Formula; Symmetry; System; observed; Functional; Remark; Volume [Å^3/atom]
WSiC2; R3m; -; -; PBEsol; -; 11.5
BaCuZn2; R-3m; -; -; rSCAN; -; 23.6
KZnBi; P4/nmm; -; -; PBEsol; -; 29.9
V3Cr5; P4/mmm; -; -; BEEF-vdW; -; 12.2
mercury sulfide; P63/mmc; -; HgS (F-43m): volume = 25.05 Å³/atom (diffraction); vdW-DF3-opt1; -; 21.3
Cr3Ir13; Amm2; -; -; r2SCAN; doubtful; 14.0
C40 titanium disilicide; P6222; -; TiSi2 (Fddd): volume = 14.14 Å³/atom (diffraction); LDA; -; 13.5
Mo2Mn3Al; Cmmm; -; -; r2SCAN; -; 12.7
TaCo; P21/m; -; -; r2SCAN+rVV10; -; 14.0
W2MoSiC4; P3m1; -2% (0001) biaxial strain; -; PET-OMat-S (machine-learned potential); -; 11.9
Sr2Au2PAs; P-6m2; under uniaxial strain of +2.4% in the [11-20] direction; -; MACE-MPA-0 (machine-learned potential); -; 24.6
Ba2MgZnN; P4/mmm; -; -; r2SCAN; -; 27.6
ZrTiSSe3; Pm; under uniaxial strain of +1% in the [001] direction; -; rev-vdW-DF2; -; 22.8
Mg2Cu3ZnS6; P2/m; -; -; r2SCAN; -; 16.1
Na2MgI4; Cmmm; -; -; r2SCAN; -; 36.2
Pd2CuGa; P4/mmm; -; -; HISS; -; 13.8
Rb2PbCl4; C2/m; -; -; HSE06; doubtful: it relaxed to a cell whose proportions differ from the given one's by over 8%; 34.4
moganite (SiO2); C2/c; -3% uniaxial strain along [100]; unstrained SiO2 (C2/c): volume = 12.67 Å³/atom (298 K, diffraction); PBEsol; -; 12.7
cubic MgTi2O4; -; under uniaxial strain of -2.4% in the [111] direction; -; PBEsol; -; 10.6
ordered NbSe0.75S1.25; P3m1; -; -; GFN1-xTB (tight binding); doubtful: it relaxed to a cell whose proportions differ from the given one's by over 8%; 16.0
beta-magnesium pyrovanadate; -; under uniaxial strain of -0.5% in the [010] direction; unstrained Mg2V2O7 (P-1): volume = 12.13 Å³/atom (diffraction); HSE06; -; 12.1
AuAg8; I4/mmm; +0.5% (001) biaxial strain; -; PET-MAD-S 1.6 (machine-learned potential); -; 17.5
TaMo2O8; P-3m1; -; -; rev-vdW-DF2; -; 15.8
Fe4Pd4Ni; I4/mmm; -; -; PBEsol; -; 12.9
CeCu2Pb2; I4/mmm; -; -; MACE-MPA-0 (machine-learned potential); -; 23.3
Pb2AlNbO6; Fm-3m; -; -; r2SCAN; -; 12.1
HfAuB4; P6/mmm; -; -; PBEsol; -; 10.1
Nb4Sn3; I4/mmm; -; -; r2SCAN; -; 19.6
B7P2AsSb4; R3m; -; -; r2SCAN; -; 15.7
TaNb2W5; Amm2; -; -; PBEsol; -; 16.3
C4H9PO4Se; Pc; at 4 GPa; -; PET-OMat-S+D3(BJ) (machine-learned potential); -; 8.7
B2 CoGa; Pm-3m; at 15 GPa; CoGa (Pm-3m) at ambient pressure: volume = 11.92 Å³/atom (diffraction); WC; -; 11.0